{"formula": "NbFe4Co intermetallic", "sg": "F-43m, no. 216", "xc": "PBEsol", "calculated E_g [eV]": 0.00}
{"formula": "RhCo3", "sg": "Imm2", "xc": "PBEsol", "lowest ω_opt(Γ) (< 0 if imaginary) [cm-1]": 145.7}
{"formula": "CaGeTe2", "sg": "P4/mmm", "xc": "TASK", "CBM effective mass [m_e]": 0.08}
{"formula": "Zr2Ti2Si3GeTe4", "sg": "C2, no. 5", "xc": "PET-MAD-S 1.6 (machine-learned potential)", "remark": "doubtful: it relaxed to a cell whose proportions differ from the given one's by over 8%", "volume per atom [A^3/atom]": 21.9}
{"formula": "SrMgGa4 intermetallic", "sg": "P6/mmm, no. 191", "xc": "PET-OMAD-S (machine-learned potential)", "single-crystal elastic constant C44 [GPa]": 29.90, "Hill-averaged Poisson ratio": 0.258, "longitudinal sound velocity v_l (polycrystalline) [km s⁻¹]": 3.858, "aggregate shear-wave velocity V_S [km s⁻¹]": 2.202, "θ_D from elastic constants [K]": 265.2}
{"formula": "ScPtCuGa intermetallic", "sg": "F-43m, no. 216", "xc": "HSE06", "volume per atom [A^3/atom]": 15.6}
{"formula": "Ca2AuO2Cl", "sg": "R-3m, no. 166", "case": "(0001) in-plane biaxial strain of -2%", "xc": "MS0", "CBM effective mass [m_e]": 0.51}
{"formula": "SnBi2Se2Te2", "sg": "Imm2", "xc": "r²SCAN", "mass density [g/cm^3]": 6.828, "average nearest-neighbor distance ⟨d_NN⟩ [angstrom]": 2.840, "lattice parameter along the a axis [angstrom]": 6.067, "lattice parameter b [angstrom]": 6.158, "c-axis lattice parameter [angstrom]": 12.36, "average first-shell bond length around the Bi site [angstrom]": 3.017}
{"formula": "C7H5NTe5", "sg": "P-1", "xc": "mBEEF", "remark": "doubtful: it includes the strain energy of another functional's geometry", "ΔE_f [eV/atom]": 0.32}
{"formula": "ZrPt2Si2", "sg": "I4/mmm", "xc": "MS1", "ΔE_f [eV/atom]": -0.84}
{"formula": "In6GaP4As3", "sg": "R3m", "xc": "PET-OMAD-S (machine-learned potential)", "remark": "without LO-TO splitting", "top zone-centre optical mode [cm-1]": 325}
{"formula": "Fe6Mn3PdNi2 intermetallic", "sg": "P4/mmm, no. 123", "xc": "SevenNet-0 (machine-learned potential)", "volume per atom [A^3/atom]": 11.3}
{"formula": "low-temperature monoclinic BaBiO3", "sg": "P21/c, no. 14", "case": "(001) in-plane biaxial strain of +3%", "xc": "HSE06", "calculated smallest direct gap [eV]": 1.568}
{"formula": "Pd4Ag3Al intermetallic", "sg": "I4/mmm, no. 139", "case": "using the Pd4Zn3Al cell parameters", "xc": "N12", "DOS within ~0.2 eV of E_F [states/eV per atom]": 0.238}
{"formula": "CsYHgSe3", "sg": "Cmcm", "observed": "band gap 2.54 eV (orthorhombic, single crystal, (001) face, measured on (001) crystal face)", "xc": "M08-HX", "calculated E_g [eV]": 4.61}
{"formula": "W3Pt intermetallic", "sg": "Pm-3n, no. 223", "xc": "r²SCAN", "DOS within ~0.2 eV of E_F [states/eV per atom]": 0.874, "G_Hill [GPa]": 110.4, "VRH-averaged elastic modulus E [GPa]": 296.9, "single-crystal elastic constant C11 [GPa]": 615.8, "single-crystal elastic constant C12 [GPa]": 170.8, "single-crystal elastic constant C44 [GPa]": 66.19}
{"formula": "wurtzite GaAs", "case": "(11-20) in-plane biaxial strain of -3%", "observed": "unstrained GaAs (F-43m): volume 22.59 Å³/atom (diffraction)", "xc": "HSE06", "volume per atom [A^3/atom]": 21.9}
{"formula": "Mn", "sg": "Im-3m, no. 229", "case": "at 10 GPa", "observed": "Mn (I-43m) at ambient pressure: volume 12.20 Å³/atom (diffraction)", "xc": "MS1", "volume per atom [A^3/atom]": 10.0}
{"formula": "Hf4WMn5", "sg": "P4/mmm", "xc": "rev-vdW-DF2", "magnetization M [μ_B/atom]": 0.00}
{"formula": "erbium cobalt carbide ErCoC", "sg": "P42/mmc, no. 131", "case": "uniaxial [100] strain of +1.6%, laterally clamped", "xc": "r²SCAN", "remark": "doubtful: the cells may be in different spin or electronic states, so their differences needn't come from the stated change", "magnetization M [μ_B/atom]": 1.34}
{"formula": "GeBi2Se2Te2", "sg": "R-3m, no. 166", "xc": "HSE12s", "DOS within ~0.2 eV of E_F [states/eV per atom]": 0.401}
{"formula": "cadmium mercury telluride Cd3HgTe4", "sg": "Pmm2, no. 25", "xc": "MS1", "remark": "doubtful: it includes the strain energy of another functional's geometry", "E − E(I-42m ordering) [meV/atom]": -0.478}
{"formula": "beta-InSe", "sg": "P63/mmc", "xc": "SevenNet-l3i5+D3(BJ) (machine-learned potential)", "lowest ω_opt(Γ) (< 0 if imaginary) [cm-1]": 16.91}
{"formula": "cesium gallium fluoride Cs3GaF6", "sg": "I4/mmm, no. 139", "xc": "SevenNet-l3i5+D3(BJ) (machine-learned potential)", "lowest ω_opt(Γ) (< 0 if imaginary) [cm-1]": -109.1}